DFT results

Al4PN3, sheet; RPBE (remark: doubtful: the cell and its end members may not have kept one structure); energy of mixing from AlN and AlP as such sheets: 170.7 meV/atom
Cu<sub>2</sub>GaAlO<sub>4</sub> (#58); PBEsol; lattice constant a: 5.054 Å; lattice constant b: 11.36 Å; lattice constant c: 2.910 Å; density: 5.723 g/cm³; mean distance to the nearest neighbour: 1.874 Å; shortest distance between two atoms: 1.849 Å
Ge<sub>3</sub>C (#186), neutral C interstitial (C<sub>i</sub>), 32-atom simulation cell, Ge-rich chemical potentials; AM05 (remark: doubtful: it includes the strain energy of another functional's geometry); formation energy: 0.5 eV
In<sub>4</sub>P<sub>2</sub>AsSb (#160), Mg at the In position (Mg<sub>In</sub>) (next to 3 P and 1 Sb), on 1 of 16 sublattice sites; PBE (remark: doubtful: the moment doesn't fit the electron count, so bands are partly filled on this k-mesh); calculated gap between filled and empty levels: 0.000 eV
MoSiC<sub>2</sub>(11-20) (#186), film thickness 6.2 Å; r2SCAN; surface energy: 1.9 J/m²
Al<sub>2</sub>Ga<sub>2</sub>PSb<sub>3</sub> (#38); r2SCAN; hole mass (harmonic mean over directions): 0.152 m_e
Rb<sub>2</sub>CdHgF<sub>6</sub> (#225); PBE; formation energy: -2.2 eV per atom
RhCuAl4 (I422), (100) surface, 12.1 Å film; PBE; mean distance to the nearest neighbour: 2.520 Å; distance between the film's outermost nuclei: 10.45 Å; shortest distance between two atoms: 2.475 Å
Sc3BiO4Se2 (Amm2); HSE06 (remark: doubtful: it includes the strain energy of another functional's geometry); energy of mixing from Bi2O2Se and Sc2O2Se in the I4/mmm structure: 33.56 meV/atom
Hf2ZrCN2 (P-3m1), (10-10) surface, 11.3 Å film; PET-OMat-S (machine-learned potential); surface energy: 2.5 J/m²
Ni3Cu2Ag3Sn4 (P2/m); MACE-MPA-0 (machine-learned potential); elastic Debye temperature: 183.0 K
Be<sub>2</sub>Ta (#227), Cu at the Ta position (Cu<sub>Ta</sub>), on 1 of 8 sublattice sites; r2SCAN+SOC; density of states within about 0.4 eV of the Fermi level: 0.497 states/eV per atom
ordered Sc<sub>0.5</sub>Al<sub>0.5</sub>N(1 1 0) (#123), film thickness 6.5 Å; PBE; ionization potential: 3.6 eV
SnGe (P-3m1), (10-10) surface, 3.7 Å film, hydrogen-capped; revPBE+D3(BJ); calculated band gap: 0.5 eV
W<sub>2</sub>Mo<sub>2</sub>S<sub>7</sub>Se (#6), isolated sheet, 1L; PBE+D3(BJ) (remark: doubtful); electron affinity: 3.8 eV
Zr<sub>3</sub>Ti<sub>2</sub>Si<sub>3</sub> (#193), neutral missing Zr atom (v<sub>Zr</sub>), 32 atoms per supercell, pure elements as reference; PET-OMAD-S (machine-learned potential); formation energy: 3.7 eV
AuGa<sub>2</sub>(1 1 1) (#225), film thickness 14.3 Å; r2SCAN; work function: 4.4 eV
ordered W<sub>0.25</sub>Mo<sub>0.75</sub>N (#164); MACE-MPA-0 (machine-learned potential); bulk modulus: 439 GPa
Ge4STe2Se, sheet; HSE06; calculated band gap: 1.1 eV
CoNiAl2 (P4/mmm), (110) surface, 11.9 Å film; MEAM (force field); surface energy: 1.5 J/m²
TiSnSe<sub>4</sub> (#10), isolated sheet, 1L; PBE+D3(BJ); mean distance to the nearest neighbour: 2.598 Å; height between the outermost atoms: 3.183 Å; lattice constant a: 3.589 Å; lattice constant b: 6.553 Å
CoPt2Ni (Pmmm), (110) surface, 8.6 Å film; PBEsol; work function: 5.4 eV
CsHfBr<sub>3</sub> (#194); PBEsol; density: 5.841 g/cm³; mean distance to the nearest neighbour: 2.924 Å; lattice constant a: 7.961 Å; lattice constant c: 5.709 Å; mean distance from Hf to its 8 nearest neighbours: 2.773 Å
InAlPAs(11-20) (#160), film thickness 8.1 Å; LDA; ionization potential: 5.5 eV
ScCoSi(0 1 0) (#62), film thickness 6.0 Å; r2SCAN; density of states within about 0.2 eV of the Fermi level: 0.609 states/eV per atom
In2SeS (P63mc), sheet, 1 layer; LDA (remark: doubtful); electron affinity: 4.9 eV
Pb2SSe (P4/nmm), P substituting for S, 25% P; rSCAN; calculated widest gap near the Fermi level: 0.235 eV; calculated gap between filled and empty levels: 0.000 eV [expt.: undoped PbS0.5Se0.5 (alloy, Fm-3m): band gap = 0.33 eV (300 K)]
InGaSSe (#160); PBE0; calculated band gap: 2.1 eV
AlBP2 (C2/m); PBEsol; lattice constant a: 11.88 Å; lattice constant b: 3.416 Å; lattice constant c: 6.209 Å; β of the conventional cell: 99.04 °
hexagonal GeSb<sub>2</sub>Te<sub>4</sub>(10-11) (#166), film thickness 7.5 Å; PBE; work function: 4.9 eV
AgCu2Al3O6 (C2/m), (100) surface, 12.9 Å film; PBEsol; calculated band gap: 0.5 eV
Co(0 0 1) (#225), film thickness 19.0 Å; RPBE; work function: 4.4 eV [expt.: Co (fcc, Fm-3m): work function = 5 eV]